Calculated properties

[MACE-MPA-0 (machine-learned potential)] Cl6GeLi2Pb [R3]: volume = 25.4 Å³/atom
[DFT-PBEsol] K2BaSrI6 [R3], -1.5% biaxial strain in the (0001) plane: volume = 48.1 Å³/atom
[DFT-PBEsol] Ba3HfZrTiO9 [P3m1], +2% biaxial strain in the (0001) plane: volume = 14.2 Å³/atom
[DFT-PBEsol] AuMnNNi2 [P4/mmm]: volume = 11.2 Å³/atom
[PET-OMat-S (machine-learned potential)] BaFeO3 [Pm-3m], (001)-plane biaxial strain: -0.75%: volume = 12.9 Å³/atom; vs measured: unstrained BaFeO3 (R3m): volume 13.08 Å³/atom (293 K, diffraction)
[DFT-HSE06] Fe2Ni2Tl [R-3m]: volume = 14.0 Å³/atom
[DFT-r2SCAN] CHfSbZr [P63mc]: volume = 17.7 Å³/atom
[MACE-MPA-0 (machine-learned potential)] LiKSO4 [I-4]: volume = 16.6 Å³/atom; vs measured: LiKSO4 (P63): volume 14.12 Å³/atom (diffraction)